DFT results

| formula | symmetry | system | functional | result | observed |
|---|---|---|---|---|---|
| CrCdSe2 | R3m | +2% uniaxial strain parallel to [11-20] | DFT-PBEsol | density of states within about 0.2 eV of the Fermi energy 0.539 states/eV per atom; average v_F 2.926 10⁵ m/s; electron spin polarization in an energy window around E_F 100 %; maximum local spin moment 3.583 μ_B; E(ε) − E(0) 0.843 meV per atom; axial stress under uniaxial loading (tensile positive) 0.531 GPa | - |
| perovskite TaKO3 | - | - | MACE-MPA-0 (machine-learned potential) | formation enthalpy -2.82 eV per atom | formation enthalpy = -1408 kJ/mol, or -2.919 eV/atom (perovskite, powder, calorimetry) |